Calculated properties

LaTiO2Se in P4/mmm; SCAN; DOS near E_F (about ±0.2 eV) 0.368 states/eV per atom
AlBNP in P3m1; DFT-PBE; a-axis lattice constant 3.175 Å; lattice parameter c 5.333 Å; mass density 2.953 g/cm^3; average nearest-neighbour interatomic distance 1.777 Å
Cd2HgF6 in P-3m1, +1.5% (0001) biaxial strain; DFT-PBEsol; theoretical VBM–CBM gap 1.98 eV
K2OsBr6 in Fm-3m, +2% uniaxial strain along [001], other dimensions held; RPBE; DOS near E_F (about ±0.2 eV) 0.546 states/eV per atom; electron spin polarization in an energy window around E_F -99.21 %; largest single-site spin moment (m_max) 1.321 Bohr magnetons
Cu2CoSiS4 in I-42m, at 2.5 GPa; DFT (LDA); magnetic moment 0.00 μ_B/atom
La2FeAlO6 in R-3, +1.6% (0001) biaxial strain; PET-OMat-S (machine-learned potential); strain energy E_s 0.764 meV/atom; mean in-plane stress σ_∥ (positive = tensile) 2.254 GPa
Si5Ge2CSn2 in Imm2; DFT-PBEsol; average volume per atom 20.8 Å³ per atom
LiCu3Si2 in P-3m1; DFT-PBE; mass density 4.762 g/cm^3; average nearest-neighbour interatomic distance 2.436 Å; a-axis lattice constant 3.741 Å; lattice parameter c 14.60 Å; mean distance between the silicon site and the 6 closest atoms 2.470 Å
CrSbS3, sheet, biaxially strained in plane by +2.4%; CHGNet 0.3.0 (machine-learned potential); strain energy E_s 2.942 meV/atom; average in-plane stress (tensile positive) 0.540 N/m
GeSiBi2Cl2 in Pmm2; r2SCAN+D3(BJ) (remark: doubtful); DOS near E_F (about ±0.2 eV) 0.300 states/eV per atom
BiTaC2 in R3m; r2SCAN+rVV10; CBM effective mass 0.53 mₑ
FeRhGe in P-62m, +2.25% shear deformation between [11-20] and [1-100]; DFT-PBEsol; DOS near E_F (about ±0.2 eV) 0.710 states/eV per atom; electron spin polarization in an energy window around E_F -61.28 %; largest single-site spin moment (m_max) 2.677 Bohr magnetons; strain energy E_s 1.173 meV/atom; stress in shear 1.186 GPa
HfSnS4, sheet, using the TiSnS4 cell parameters; DFT-PBE; theoretical VBM–CBM gap 0.17 eV
Zn8S7Se in P3m1, uniaxial strain ∥ [0001]: +1%; DFT (LDA); a-axis lattice constant 3.756 Å; lattice parameter c 24.89 Å; mass density 4.513 g/cm^3; average nearest-neighbour interatomic distance 2.305 Å; minimum first-shell distance around Se 2.366 Å; distance from selenium to the furthest atom in its first coordination sphere 2.415 Å
Mg2SnSe6S, sheet; PW91 (remark: doubtful); VBM depth below vacuum 6.27 eV
V8CO in P4/mmm, at 6 GPa; DFT (LDA); average volume per atom 11.4 Å³ per atom
Pb3S2Se in P-3m1; DFT-PBE (remark: doubtful: the gap is so narrow that the bands may be inverted); direction-averaged hole mass m_h (harmonic mean) 0.097 mₑ
Rb2MoO4 in C2/m, uniaxial strain ∥ [100]: +0.75%; PET-OMAD-S (machine-learned potential); average volume per atom 20.1 Å³ per atom; vs expt.: unstrained Rb2MoO4 (C2/m): volume 20.24 Å³/atom (diffraction)
8H-SiC, -0.8% (10-10) biaxial strain; DFT-PBEsol; average volume per atom 10.2 Å³ per atom; vs expt.: unstrained SiC (8-layer polytype, P63mc): volume 10.34 Å³/atom (diffraction)
In2GeSiO7 in Cm, uniaxial strain ∥ [100]: -2%; DFT-PBEsol (remark: doubtful); direction-averaged hole mass m_h (harmonic mean) 2.041 mₑ
YSc2In2N5 in Imm2; r2SCAN+rVV10+SOC; formation energy from the elements -1.27 eV atom⁻¹
HfPt3S8 in C2/m, using the HfPt3Se8 cell parameters; PBE+D3(BJ); incompressibility 19 GPa
RbHgF3 in Pm-3m, +1% (001) biaxial strain; DFT-PBE; strain energy E_s 0.700 meV/atom; mean in-plane stress σ_∥ (positive = tensile) 0.876 GPa
Ga4SeS3 in P3m1; PBE0@PBE; theoretical smallest valence-to-conduction band gap at the same k-point 2.944 eV